## Na2GeS3 (space group Cmc21)
MACE-MPA-0+D3(BJ) (machine-learned potential) results
volume: 24.4 Å³/atom

## Cd3HgSe4 (space group Pm)
PBE+D4 results
volume: 29.2 Å³/atom

## trigonal WTaSe$_2$Te$_2$ (space group P3m1), at 4 GPa
DFT-LDA results
theoretical band gap: 0.00 eV

## rhombohedral lead metastannate (space group R32)
HSE06@PBE results
theoretical band gap: 2.55 eV
experiment: PbSnO3 (Fd-3m): band gap = 2.8 eV (powder, UV-vis diffuse reflectance)

## tetragonal silver tetraiodomercurate (space group I-4), +1.2% biaxial strain in the (001) plane
HSE06@PBE results
theoretical band gap: 2.17 eV
experiment: Ag2HgI4 (I-4): band gap = 2.45 eV (nanostructure, diffuse reflectance)

## trigonal Sn$_2$SeTe$_3$ (space group P3m1)
rev-vdW-DF2 results
density of states within about 0.2 eV of the Fermi level: 0.568 states/eV per atom

## SnGe2Si3N8 (space group Pm), +2% uniaxial strain along [010]
DFT (PBE) results
theoretical band gap: 2.25 eV

## orthorhombic Mn$_2$Ni$_2$N (space group Cmmm), at 6 GPa
PW91 results
net magnetic moment: 1.20 μB/atom

## Be9V6Mn6Cu8 (space group Fm-3m)
DFT (PBE) results
volume: 11.5 Å³/atom

## rock-salt zinc sulfide (space group Fm-3m)
r2SCAN meta-GGA results
remark: without LO-TO splitting
highest zone-center phonon frequency: 83 cm-1
experiment: ZnS (F-43m): highest zone-centre phonon = 277 cm⁻¹ (Raman scattering at room temperature)

## LiAg7O4 (space group R-3m)
MACE-MPA-0 (machine-learned potential) results
lowest optical phonon at the zone centre (negative if imaginary): 16.36 cm⁻¹

## tetragonal Cu$_2$PbGeS$_4$ (space group I-4)
DFT (PBEsol) results
mean electron effective mass: 0.43 m_e

## CsSnIBr$_2$ perovskite (space group P4/mmm), +1% uniaxial strain along [110]
DFT-LDA results
volume: 39.9 Å³/atom

## Mn2STe (space group R-3m)
DFT (PBEsol) results
remark: doubtful
formation energy: -0.24 eV/atom

## monoclinic Ga$_4$B$_2$N$_3$Sb$_3$ (space group Cm)
DFT (PBEsol) results
formation energy: 0.03 eV/atom

## Fe9Co5Ni2 (space group P4/mmm), -1.2% uniaxial strain along [100]
PET-OMat-S (machine-learned potential) results
energy relative to the unstrained cell: 0.427 meV/atom
uniaxial stress, positive in tension: -0.964 GPa